Computed values

Crystal & Space group & Case & Theory & Volume [Å³ per atom] & experiment \\
\hline
CuAu-ordered Ga$_{0.5}$In$_{0.5}$P & #115 & - & MS2 & 23.1 & - \\
Au & - & - & EAM (force field) & 17.0 & volume = 16.96 Å³/atom (diffraction) \\
GaInSeS & #4 & superlattice period 2 + 2 & PBEsol & 22.3 & - \\
zinc-blende Si$_{0.5}$Ge$_{0.5}$ & - & superlattice period 1 + 1 & PBEsol & 21.2 & - \\
cubic SrZrO3 & Pm-3m & - & PBE & 14.7 & SrZrO3 (Pnma): volume = 13.79 Å³/atom (diffraction) \\
Ni$_2$Pd$_2$Co & #160 & - & PBEsol & 12.3 & - \\
ZrSnSi4C2Ge4 & Pmm2 & 2 + 2 superlattice & SevenNet-0 (machine-learned potential) & 19.1 & - \\
VTa & #65 & superlattice period 1 + 1 & PET-MAD-S 1.6 (machine-learned potential) & 16.0 & - \\
Zn4S2TeSe & P-4m2 & 2 + 2 superlattice & PET-OMat-S (machine-learned potential) & 23.2 & - \\
PbSnGe$_2$P$_2$As$_2$ & #8 & superlattice period 1 + 1 & revPBE+D3(BJ) & 20.9 & - \\
AgLi$_2$Sb & #216 & - & r2SCAN & 18.0 & volume = 17.83 Å³/atom (diffraction) \\
AgYF4 & R-3m & - & SevenNet-l3i5+D3(BJ) (machine-learned potential) & 15.1 & - \\
trigonal NbLiO$_3$ & - & - & SevenNet-0 (machine-learned potential) & 11.1 & volume = 10.63 Å³/atom (293 K, diffraction) \\
Be4IBr6Cl & Pm & 2 + 2 superlattice & r2SCAN+D3(BJ) & 27.1 & - \\
NbTaC & #156 & - & SCAN & 13.8 & - \\
AlGaP2 & P-4m2 & 4 + 4 superlattice & PBE & 20.9 & - \\
beta-SrSi$_2$ & - & - & PBE & 23.0 & volume = 22.63 Å³/atom (diffraction) \\
HfCl$_4$ & #13 & - & PBE+D3(BJ) & 27.3 & volume = 27.35 Å³/atom (diffraction) \\
C15 Fe$_2$Hf & - & - & MACE-MPA-0 (machine-learned potential) & 14.3 & - \\
TaPrTe & #129 & - & PBEsol & 23.3 & - \\
LaScNb2O8 & I-4 & - & PBEsol & 12.2 & - \\
ordered Sn$_{0.5}$Ge$_{0.5}$S$_{0.25}$Se$_{0.25}$Te$_{0.5}$ & Pm & 4 + 4 superlattice & LDA & 25.6 & - \\
Ga$_2$InP$_3$ & #156 & - & GFN1-xTB (tight binding) & 23.4 & - \\
PdNiCo$_2$Si$_3$Ge & #6 & superlattice period 2 + 2 & MACE-MPA-0 (machine-learned potential) & 12.9 & - \\
PbSiCSn & #31 & - & SCAN & 20.4 & - \\
Ta$_2$Ni & #225 & - & SevenNet-0 (machine-learned potential) & 17.4 & Ta2Ni (I4/mcm): volume = 15.55 Å³/atom (diffraction) \\
TlKTeCl$_6$ & #216 & superlattice period 1 + 1 & LDA & 25.6 & - \\
Mg$_3$CdSe$_2$S$_2$ & #8 & superlattice period 1 + 1 & PBE+D4 & 24.9 & - \\
SnPdTe$_2$ & #11 & - & PET-OMAD-S (machine-learned potential) & 27.0 & - \\
chalcopyrite MgGeP$_2$ & - & - & MACE-MPA-0 (machine-learned potential) & 22.3 & - \\
AlCo$_2$Ti & #123 & - & PET-OMat-S (machine-learned potential) & 12.5 & - \\
ScSrSi$_4$ & #119 & - & PBEsol & 19.6 & - \\